Calculated properties

DFT (PBEsol) run on tetragonal PdCoPtMn (P4mm) (remark: not the ground state) finished: density ρ = 12.75 g/cm³, average nearest-neighbor distance ⟨dNN⟩ = 2.631 angstrom, unit cell dimension a = 2.721 angstrom, unit-cell edge length c = 7.307 angstrom, ⟨d⟩ from the Pt site to its 8 NNs = 2.655 angstrom
MACE-MPA-0 (machine-learned potential) run on rhombohedral Sn3Si (R3m) finished: mean atomic volume = 31 Å³ per atom
DFT (PBEsol) run on Rb3MnF6 (I4/mmm) finished: unit cell dimension a = 6.186 angstrom, unit-cell edge length c = 9.819 angstrom, density ρ = 3.760 g/cm³, average nearest-neighbor distance ⟨dNN⟩ = 2.187 angstrom
DFT (PBEsol) run on orthorhombic TiNb2HfO8 (Cmm2), +3% uniaxial strain along [001] (remark: doubtful) finished: N(E) within ~0.4 eV of EF = 0.573 states/eV per atom
GFN1-xTB (tight binding) run on trigonal Ge11Si (P3m1) finished: bulk modulus K = 70 GPa
PET-OMAD-S (machine-learned potential) run on trigonal Na6S5O (P31m) finished: mean atomic volume = 21 Å³ per atom
DFT (PBE) run on tetragonal BaSrTi2O6 (BST 50/50) (I4mm) finished: mean atomic volume = 13 Å³ per atom
DFT (PBE) run on NdFeSi (P4/nmm), -3% biaxial strain in the (001) plane finished: N(E) within ~0.2 eV of EF = 1.861 states/eV per atom, spin polarization near the Fermi level = 55.81 %, largest atomic spin magnetic moment = 3.057 μ_B, E_strain = 21.86 meV/atom, mean in-plane normal stress in the tension-positive convention = -5.637 GPa
optB88-vdW run on CaBe2Ge2-type Ir2LaSi2, +2% uniaxial strain along [001] (remark: doubtful) finished: N(E) within ~0.2 eV of EF = 0.610 states/eV per atom
DFT (PBE) run on Zr2NbN3 (P-3m1) (remark: doubtful: it includes the strain energy of another functional's geometry) finished: E_form = -1.5 eV atom⁻¹
GW (G0W0@PBE) run on NaBrF2 (R-3m) finished: theoretical Eg = 6.3 eV
HSE06@PBE run on T2-Al2MgC2, +2.4% biaxial strain in the (0001) plane, other dimensions held finished: theoretical minimum direct band gap = 3.690 eV
DFT-LDA run on orthorhombic MoW3S6Se2 (Imm2), +2% biaxial strain in the (010) plane finished: mean atomic volume = 18 Å³ per atom
DFT (r2SCAN) run on monoclinic AlSc5N6 (Cm) finished: hole effective mass mh* harmonically averaged over directions = 0.383 m₀
MACE-MPA-0 (machine-learned potential) run on orthorhombic NbO2 (niobium(IV) oxide) (Pbca) finished: mean atomic volume = 11 Å³ per atom [experiment: NbO2 (I41/a): volume 11.71 Å³/atom (diffraction)]
DFT (PBE) run on rhombohedral Hf3GeO8 (R-3) finished: theoretical Eg = 3.6 eV